Calculations on CdZn3S3Se (space group R3m) with WC yield a formation energy of -0.77 eV per atom.

Calculations on Sb2S3 (space group C2/m) with DFT (LDA) (remark: doubtful: it includes the strain energy of another functional's geometry) yield a formation energy of -0.33 eV per atom. When Sb2S3 (violet) is measured, the formation enthalpy is -33.9 kcal/mol.

Calculations on Ge2BiSb3Se8 (space group Cm) with DFT-PBEsol yield a formation energy of -0.20 eV per atom.

With DFT-r2SCAN, we obtain for BPS4 (space group I-4) a formation energy of -0.37 eV per atom.

With DFT-PBE, we obtain for WMo3Si8 (space group Immm) (remark: doubtful: it includes the strain energy of another functional's geometry) a formation energy of -0.41 eV per atom.

With DFT-PBEsol, we obtain for TiZrSr2O6 (space group P4mm) a formation energy of -3.32 eV per atom.

With DFT-PBE, we obtain for AlGa4Sb5 (space group R3m) a formation energy of -0.16 eV per atom.

With MACE-MPA-0 (machine-learned potential), we obtain for Ti4CaSrBa2O12 (space group I4/mmm) a formation energy of -3.23 eV per atom.

Calculations on NbBiCs4Cl12 (space group R-3m) with MACE-MPA-0 (machine-learned potential) (remark: doubtful: it relaxed to a cell whose proportions differ from the given one's by over 8%) yield a formation energy of -1.71 eV per atom.

With PBE+D3(BJ), we obtain for a 2D sheet of Bi4SSe5 (space group C2/m) (1-layer slab) a formation energy of -0.34 eV per atom.

Calculations on gamma-InSe with DFT (LDA) (remark: doubtful: it includes the strain energy of another functional's geometry) yield a formation energy of -0.47 eV per atom. In the lab, it shows a formation enthalpy of -118 kJ/mol, or -0.6114 eV/atom (powder, 298 K, standard enthalpy from Barin's thermochemical tables).

With r2SCAN+rVV10, we obtain for Mo3WS8 (space group Cm) (remark: doubtful: it includes the strain energy of another functional's geometry) a formation energy of -1.04 eV per atom.

Calculations on TiCl4 (space group P2/c) with PET-OMat-S+D3(BJ) (machine-learned potential) yield a formation energy of -1.84 eV per atom.

With PBE+D3(BJ), we obtain for a 2D sheet of TiZrSeS5 (space group Pm) (1-layer slab) a formation energy of -1.16 eV per atom.

With PET-OMat-S (machine-learned potential), we obtain for Al2B2P3N (space group Fmm2) a formation energy of -0.32 eV per atom.

Calculations on InSc3N4 (space group Cmmm) with DFT-PBE yield a formation energy of -1.34 eV per atom.